Au2MgO4 (#80) / r2SCAN meta-GGA / heat of formation -0.97 eV/atom
BiIr6Sn5 (#189) / r2SCAN meta-GGA / heat of formation -0.19 eV/atom
mercury(II) metavanadate (#12) / r2SCAN+U / heat of formation -1.93 eV/atom
CScW (#216) / r2SCAN meta-GGA / heat of formation -0.22 eV/atom
Bi2O12Sr2Ti3Zn (#101) / r2SCAN meta-GGA / heat of formation -2.68 eV/atom
CdZrTe2I2 (P-3m1) / r2SCAN+D4 / heat of formation -0.88 eV/atom
HgCdI4 (I-4) / r2SCAN meta-GGA / heat of formation -0.54 eV/atom
Ni27Sb20Sm12 (#174) / r2SCAN+rVV10 / heat of formation -0.66 eV/atom
PtSiTi (#216) / HSEsol / heat of formation -1.12 eV/atom
SbSe (P21/m) / r2SCAN+rVV10 / heat of formation -0.22 eV/atom
InAlTe3 (Cc) / r2SCANh / heat of formation -0.54 eV/atom
LaO6RhW (#12) / r2SCAN+U / heat of formation -2.38 eV/atom
GaTe2Y (#166) / HSE06+D3 / heat of formation -1.09 eV/atom
InSnSbO6 (P42nm) / r2SCAN meta-GGA / heat of formation -1.77 eV/atom
H4K2Mg (#139) / r2SCAN+rVV10 / heat of formation -0.37 eV/atom
Sr2RuC18H18Br6 (#2) / r2SCAN+rVV10 / heat of formation -0.41 eV/atom
Ag2Br2CaO2 (#12) / r2SCAN+rVV10 / heat of formation -1.06 eV/atom
Fe2Ir2SiTi2Zn (#99) / r2SCAN meta-GGA / heat of formation -0.59 eV/atom
ClI5Zn2 (#5) / r2SCANh / heat of formation -0.68 eV/atom
TiTa3CoOs3Sb4 (R3m) / r2SCAN meta-GGA / heat of formation -0.39 eV/atom
Sc2H2S (P63/mmc) / r2SCAN meta-GGA / heat of formation -1.32 eV/atom
AlFeH6Na (#149) / r2SCAN+rVV10 / heat of formation -0.21 eV/atom
Al2La2O7Ra (#139) / HSE06 hybrid DFT / heat of formation -3.21 eV/atom
Se2TeZr (#14) / r2SCAN+rVV10 / heat of formation -1.13 eV/atom
Ga2GeSe (#115) / HSE06 hybrid DFT / heat of formation -0.33 eV/atom
HfNNbOS2 (#4) / r2SCAN+rVV10 / heat of formation -1.96 eV/atom
B2O9Sb4 (#4) / HSE06 hybrid DFT / heat of formation -1.66 eV/atom
AsCuHSr (#129) / r2SCAN+rVV10 / heat of formation -0.65 eV/atom
BaLiSn (#194) / r2SCAN meta-GGA / heat of formation -0.55 eV/atom
AgCu2AlGeS5 (Cc) / r2SCAN meta-GGA / heat of formation -0.59 eV/atom
V2O5 (Pnma) / r2SCAN+D4 / heat of formation -2.49 eV/atom; vs experiment: V2O5 (Pmmn): formation enthalpy -1550 kJ/mol (298 K, Kubaschewski thermochemical tables)
beryllium diphosphide (#14) / r2SCAN meta-GGA / heat of formation -0.40 eV/atom